DFT results

intermetallic Nb₂Cr₃Fe (space group R3̄m, #166), Ta-for-Nb substitution, 1 in every 8 substituted by HSE06 -> mean density of states in a window of roughly ±0.4 eV centred on EF 0.379 states/eV per atom, spin polarization near the Fermi level 19.13 %, M_tot per cell 17.1 μB, maximum spin magnetic moment on a single atom 3.043 μB
Mg2Ga5 (space group I4/mmm), In substituting for Mg, 1 in 12 by LDA -> mean density of states in a window of roughly ±0.4 eV centred on EF 0.286 states/eV per atom
ZrTi₃Ta₄Ge₄ (zirconium titanium tantalum germanide) (space group Amm2, #38) by r2SCAN -> density ρ 9.880 g/cm³, mean nearest-neighbour (NN) spacing 2.678 angstrom, lattice parameter a 5.398 angstrom, unit-cell edge length b 5.398 angstrom, c-axis length 14.41 angstrom, Ti–neighbour distance averaged over the 5 closest atoms 2.728 angstrom
intermetallic Mn₃Ga₂Al₂ (space group C2/m, #12) by N12 (remark: doubtful: it includes the strain energy of another functional's geometry) -> formation energy from the elements -0.21 eV per atom
H-type lanthanum pyrosilicate by HSE06 -> formation energy from the elements -3.35 eV per atom
LaPt₄Ge₁₂ (lanthanum platinum germanide) (space group Im3̄, #204), neutral interstitial Ge, 34-atom supercell by r2SCAN -> maximum host-atom displacement 0.524 angstrom
V₃InC₂ (vanadium indium carbide) (space group P6₃/mmc, #194), neutral In antisite on the vanadium site (3-fold site), 48-atom host supercell, chemical potentials taken from the elemental phases by r2SCAN -> E_f 3.59 eV
intermetallic Au₆Ag (space group P4/mmm, #123), Ni-for-Ag substitution, 1 in every 4 substituted by SevenNet-l3i5 (machine-learned potential) -> substitution energy 0.42 eV
In2Pd4SnSbBi2 (space group Cm) by PET-OMat-S (machine-learned potential) -> isotropic shear modulus μ (Hill approximation) 21.64 GPa, Hill-averaged Young's modulus 59.51 GPa, largest normal-mode wavenumber at the simulation cell's Brillouin-zone center 174.4 cm^-1, ΔH_mix relative to InPd₂SnBi (C2/m) and InPd₂SbBi (C2/m) 3.952 meV atom⁻¹, Poisson's ratio (Hill) 0.375, aggregate compressional wave velocity VP 3.392 km/s
Sc₂Rh₅GaB₂ (scandium rhodium gallium boride) (space group P4/mbm, #127), Al-for-B substitution, 1 in every 8 substituted by HSE06 -> substitution energy 0.74 eV
ordered LaTe₀.₇₅S₀.₂₅ (space group R3̄m, #166), (112̄0) surface, 8.7 Å slab by PBEsol -> electron work function 2.80 eV
Cu3In2 (space group P-3m1), (0001) surface, 16.1 Å film by LDA -> mean density of states in a window of roughly ±0.2 eV centred on EF 0.357 states/eV per atom
In₂PbF₄ (indium lead fluoride) (space group I4/mmm, #139) by r²SCAN+rVV10 -> formation energy from the elements -2.16 eV per atom
Mg₂Ir₅B₂Ge (space group P4/mbm, #127), P-for-B substitution, 1 in every 8 substituted by PET-OMat-S (machine-learned potential) -> substitution energy 0.88 eV
MgPbSnS3 (space group P3m1), (11-20) surface, 5.9 Å film by HISS -> IP 4.67 eV
intermetallic Pd₃Ni₂ (space group C2/c, #15) by MEAM (force field) -> bulk elastic modulus 189 GPa
BaAu₃Si (barium gold silicide) (space group P4/nmm, #129) by PBEsol -> mean density of states in a window of roughly ±0.4 eV centred on EF 0.425 states/eV per atom
Sc2Rh5ZnB2 (space group P4/mbm), Ga substituting for B, 1 in 8 by PBEsol -> substitution energy 1.27 eV
RhSi₃As₂ (space group P1, #1), Ni-for-Rh substitution (site 1 of 2), 1 in every 6 substituted by r2SCAN -> calculated energy gap between occupied and unoccupied states 0.000 eV
SnZnSeTe, neutral Sn antisite on the Zn site in a sheet, 36-atom supercell by SOGGA (remark: doubtful) -> CBM depth below vacuum 4.70 eV
WMoGe₂Si₂ (space group Amm2, #38), Zr-for-W substitution, 1 in every 6 substituted by MS2 -> mean density of states in a window of roughly ±0.4 eV centred on EF 0.238 states/eV per atom
intermetallic MoAl₂Cu₃ (space group C2, #5) by EAM (force field) (remark: doubtful: it relaxed to a cell whose proportions differ from the given one's by over 8%) -> volume per atom 14.6 Å³ per atom
TiCoAl5 (space group P4/mmm) by r2SCAN -> mean density of states in a window of roughly ±0.4 eV centred on EF 0.381 states/eV per atom
Co₂AsTe₂ (space group P6₃/mmc, #194) by r²SCAN+D3(BJ) -> formation energy from the elements -0.18 eV per atom
NaLiZnO₂ (sodium lithium zinc oxide) (space group C2/m, #12), Mg-for-Li substitution, 1 in every 6 substituted by r2SCAN -> lattice parameter a 11.35 angstrom, unit-cell edge length b 3.201 angstrom, c-axis length 6.940 angstrom, average nearest-neighbor distance at the 4-coordinate dopant site 1.949 angstrom, volume change per atom 5.247 %
Cs₂SeF₂Cl₄ (space group I4/mmm, #139) by DD-PBE0 -> calculated largest gap near EF 4.988 eV, calculated energy gap between occupied and unoccupied states 4.988 eV
molybdenum(IV) telluride (MoTe₂) (space group P6̄m2, #187), nanosheet, 1-layer slab by HSE06 -> calculated smallest valence-to-conduction band gap at the same k-point 1.491 eV, directional harmonic mean hole mass ⟨1/mh*⟩⁻¹ 0.554 m_0; vs measured: bulk MoTe2 (P63/mmc): smallest direct gap 1.03 eV (room-temperature photoluminescence)
La₆CoTe₂ (lanthanum cobalt telluride) (space group P31m, #157) by PBEsol+DMFT -> largest persistent d-electron local moment in the paramagnet 0.161 μB, largest instantaneous d-electron local moment 1.471 μB
pentamolybdenum trisilicide (Mo₅Si₃) (space group C2/c, #15), Cu-for-Si substitution (next to 8 Mo and 2 Si), 1 in every 12 substituted by r2SCAN -> lattice parameter a 10.82 angstrom, unit-cell edge length b 9.661 angstrom, c-axis length 4.874 angstrom, average nearest-neighbor distance at the 10-coordinate dopant site 2.576 angstrom, volume change per atom 0.037 %
intermetallic Ti₂Al₅ (space group C2/m, #12), (1 0 0) surface, 5.7 Å slab by r²SCAN-L -> mean density of states in a window of roughly ±0.2 eV centred on EF 1.129 states/eV per atom
TiPdGe (titanium palladium germanide) (space group P31m, #157), Si-for-Pd substitution, 1 in every 9 substituted by HSE06 -> substitution energy 2.02 eV
H₄Pb₂CuO₄Cl₂ (space group P4mm, #99) by WC -> maximum spin magnetic moment on a single atom 0.581 μB